monoclinic VTa2NbO8 (space group Pm) by DFT-r2SCAN -> degree of spin polarisation around EF 39.55 %, maximum site-projected spin moment 1.982 μ_B
tetragonal BaYAgCuO5 (space group P4mm), under biaxial strain of +1% in the (001) plane, other dimensions fixed by DFT-PBE -> degree of spin polarisation around EF -8.31 %, maximum site-projected spin moment 0.195 μ_B, total energy per atom referenced to zero strain 2.419 meV/atom, mean biaxial stress (tension positive) 3.188 GPa
TaVO4 (space group Cmmm), at 5 GPa by DFT-PBE -> degree of spin polarisation around EF 89.11 %, maximum site-projected spin moment 1.964 μ_B
hexagonal Mg2CrB6 (space group P6/mmm) by DFT-PBE -> degree of spin polarisation around EF 52.11 %, maximum site-projected spin moment 1.420 μ_B
B20-type manganese monogermanide, (001) biaxial strain, ε = +0.75% by DFT-PBEsol -> degree of spin polarisation around EF -0.14 %, maximum site-projected spin moment 2.033 μ_B, total energy per atom referenced to zero strain 1.084 meV/atom, mean biaxial stress (tension positive) 2.264 GPa; vs experimental value: unstrained MnGe (B20 cubic, P213): ordered moment 1.83 μB (for Mn, 10 K, neutron powder diffraction)
Heusler MnNi2Si by DFT-PBE -> degree of spin polarisation around EF -27.72 %, maximum site-projected spin moment 3.154 μ_B
rhombohedral Mn2NCl (space group R-3m) by DFT-PBE (remark: not the ground state; doubtful) -> degree of spin polarisation around EF 12.41 %
tetragonal KCuCrN2 (space group P-4m2), in the KCuWN2 lattice by DFT-PBEsol -> degree of spin polarisation around EF 99.86 %, maximum site-projected spin moment 2.732 μ_B
Fe3NiN (space group Pm-3m), at 6 GPa by SCAN -> degree of spin polarisation around EF -72.06 %, maximum site-projected spin moment 2.588 μ_B
tetragonal SrVO2Se (space group P4/mmm), in the SrNbO2Se lattice by DFT-PBEsol (remark: doubtful) -> degree of spin polarisation around EF 92.76 %, maximum site-projected spin moment 0.957 μ_B
orthorhombic Fe5Co2 (space group Fmmm), (001) biaxial strain, ε = +1.6% by DFT-PBEsol -> degree of spin polarisation around EF -20.63 %, maximum site-projected spin moment 2.480 μ_B, mean biaxial stress (tension positive) 5.278 GPa
Ba2VRuO6 (space group P4/mmm), +2.4% shear strain between [100] and [001] by DFT-PBE (remark: doubtful) -> degree of spin polarisation around EF -3.89 %
CoO2 (cobalt dioxide), 2D sheet, +1.6% in-plane uniaxial strain perpendicular to the shortest lattice vector by DFT (LDA) (remark: doubtful: the smearing may have much effect on the result) -> degree of spin polarisation around EF -58.57 %, maximum site-projected spin moment 0.689 μ_B
double perovskite Ba2CoMoO6 by DFT-r2SCAN -> degree of spin polarisation around EF -100 %, maximum site-projected spin moment 2.713 μ_B; vs experimental value: ordered moment 2 μB (for Co, 4 K, neutron diffraction)
V3Al (space group Pm-3n) by DFT-PBE -> degree of spin polarisation around EF -1.94 %, maximum site-projected spin moment 0.284 μ_B
tetragonal Sr2TiRuO6 (space group I4/m), under biaxial strain of -3.6% in the (100) plane, other dimensions fixed by DFT-PBE -> degree of spin polarisation around EF -58.08 %, maximum site-projected spin moment 1.338 μ_B, mean biaxial stress (tension positive) -17.73 GPa